Task: estimate the HSE06 result for ZrAgZn$_2$ [F$\bar{4}$3m, cubic].
Answer: DOS near E$_F$ (about ±0.2 eV) 0.317 states/eV per atom, Fermi-surface average of v$_F$ 7.564 10⁵ m/s, Voigt–Reuss–Hill shear modulus 32.48 GPa, polycrystalline Young's modulus (Hill) 88.49 GPa, elastic tensor component C$_{11}$ 127.8 GPa and elastic tensor component C$_{12}$ 96.66 GPa

Task: estimate the M06-SX result for K$_3$CuC$_4$N$_4$ [R3c, rhombohedral].
Answer: calculated direct band gap 5.912 eV

Q: What does r2SCAN+rVV10 give for V$_4$MoAl [P4/mmm, tetragonal]?
A: The volume per atom is 13.8 Å^3/atom.

Q: What does PBEsol give for In$_5$PAs$_2$Sb$_2$ [Imm2, orthorhombic] (+1.2% [100]/[001] shear strain)?
A: The frequency of the lowest Γ-point optical mode (negative values denote imaginary frequencies) is 37.22 1/cm.

Q: What does PBEsol give for PtSi$_4$C$_4$Sn [P3m1, trigonal]?
A: The ΔH$_f$ is -0.03 eV/atom.

Q: What does PBEsol give for ScAlB$_2$N$_4$ [Pm, monoclinic]?
A: The directional harmonic mean hole mass ⟨1/m$_h$*⟩⁻¹ is 1.239 m_0 and the highest Γ-point phonon frequency of the simulation cell is 1061 1/cm.

Q: What does BEEF-vdW give for zinc blende InSb (uniaxially strained by -1.2% along [001])?
A: The volume per atom is 37.3 Å^3/atom.
In the lab, unstrained InSb (F-43m) shows a volume of 34.12 Å³/atom (diffraction).

Task: estimate the DD-r2SCANH+SOC result for ordered CdSe$_{0.6}$Te$_{0.4}$ [Imm2, orthorhombic].
Answer: calculated VBM–CBM gap 1.44 eV
Experimentally, CdSe0.6Te0.4 (hexagonal, P63mc) has a band gap of 1.55 eV (film, optical absorption).

Q: What does HSE06 give for InAl$_7$As$_5$Sb$_3$ [R3m, rhombohedral]?
A: The calculated direct band gap is 1.232 eV.

Q: What does SevenNet-0 (machine-learned potential) give for Cs$_2$PdClBr$_3$ [Amm2, orthorhombic]?
A: The frequency of the lowest Γ-point optical mode (negative values denote imaginary frequencies) is 37.35 1/cm.

Q: What does PBEsol give for ZrWMo$_2$ [Fm$\bar{3}$m, cubic]?
A: The frequency of the lowest Γ-point optical mode (negative values denote imaginary frequencies) is 178.7 1/cm, the λ$_e$-ph is 0.344 and the electronic mean free path ℓ at 300 K is 10.81 nm.

Task: estimate the HISS+SOC result for W$_3$N$_2$ [R$\bar{3}$c, rhombohedral].
Answer: volume per atom 11.1 Å^3/atom

Task: estimate the DD-RSH-CAM+SOC result for Ag$_2$VPO$_6$ [C2/m, monoclinic] (pressurized to 2 GPa).
Answer: calculated direct band gap 4.670 eV

Q: What does PET-OMAD-S (machine-learned potential) give for V2C [R-3m] (on the lattice of Mo2C) (remark: without LO-TO splitting)?
A: The highest optical phonon frequency at Γ is 688 1/cm.

Q: What does HISS give for chalcopyrite CuAlS2 [I-42d] (+1.5% biaxial strain in the (110) plane)?
A: The frequency of the lowest Γ-point optical mode (negative values denote imaginary frequencies) is 81.66 1/cm.

Q: What does HSE06 give for ordered In$_{0.4}$Ga$_{0.6}$N [I$\bar{4}$m2, tetragonal] (pressurized to 2 GPa)?
A: The calculated direct band gap is 1.613 eV.
In the lab, In0.4Ga0.6N (alloy, P63mc) shows a band gap of 2.05 eV (film, optical transmission).

Task: estimate the r2SCAN+D3(BJ) result for Bi$_2$OS$_2$ [P4/nmm, tetragonal] (+2.25% [001]/[100] shear strain).
Answer: strain-induced change in total energy 0.502 meV atom⁻¹ and shear stress 0.331 GPa

Q: What does SCAN give for CdO [F$\bar{4}$3m, cubic]?
A: The calculated VBM–CBM gap is 0.00 eV.
In experiments on CdO (Fm-3m), the optical gap is 2.3 eV (direct).

Q: What does PBEsol give for SrAg$_2$GaSn [I4mm, tetragonal]?
A: The ΔH$_f$ is -0.37 eV/atom.

Task: estimate the PBEsol result for Ca2ZnO3 [P-3m1].
Answer: volume per atom 12.1 Å^3/atom

Task: estimate the PBEsol result for ordered In$_{0.875}$Al$_{0.125}$P [F$\bar{4}$3m, cubic] (remark: doubtful).
Answer: ε$_∞$ (isotropic average) 10.83, lattice thermal conductivity (κ$_{xx}$ + κ$_{yy}$ + κ$_{zz}$)/3 at 300 K 33.35 W/mK, average κ$_L$ at 300 K (isotopically pure) 33.55 W/mK and isotropically averaged refractive index n(λ → ∞) 3.291

Q: What does PET-OMAD-S (machine-learned potential) give for Sr$_2$AuP [R3m, rhombohedral]?
A: The ΔH$_f$ is -0.82 eV/atom.

Task: estimate the PBEsol result for cubic GaSb (remark: without LO-TO splitting).
Answer: highest optical phonon frequency at Γ 220 1/cm
Experiment gives GaSb (F-43m) a highest zone-centre phonon of 226 cm⁻¹ (by Raman scattering, on a bulk sample).

Q: What does PBEsol give for Mg$_3$Cu$_2$Pb [P4/mmm, tetragonal]?
A: The DOS near E$_F$ (about ±0.2 eV) is 0.316 states/eV per atom.

Task: estimate the rVV10 result for PdNO$_2$Cl$_6$ [Cmmm, orthorhombic] (pressurized to 1.5 GPa).
Answer: frequency of the lowest Γ-point optical mode (negative values denote imaginary frequencies) -72.70 1/cm

Task: estimate the SevenNet-l3i5 (machine-learned potential) result for Sc2HfGa [P4/mmm].
Answer: ΔH$_f$ -0.26 eV/atom

Q: What does PBEsol give for Nb$_5$W [C2/m, monoclinic]?
A: The frequency of the lowest Γ-point optical mode (negative values denote imaginary frequencies) is 117.2 1/cm.

Task: estimate the HISS result for Cd$_4$HgSeTe$_4$ [I$\bar{4}$m2, tetragonal].
Answer: elastic-constant Debye temperature T$_D$ 170.1 K

Task: estimate the PBEsol result for RbCdClBr2 [P21/m].
Answer: average electron effective mass 0.36 m_0

Task: estimate the PBEsol result for HgPb$_2$I$_3$Cl [Cm, monoclinic].
Answer: bulk modulus 4 GPa

Q: What does MS1 give for Ag$_2$HgGeTe$_4$ [I$\bar{4}$, tetragonal]?
A: The ΔH$_f$ is -0.14 eV/atom.

Q: What does PBEsol give for La$_2$Ni$_3$Ge [P$\bar{6}$m2, hexagonal] (biaxially strained by +0.5% in the (0001) plane)?
A: The volume per atom is 19.5 Å^3/atom.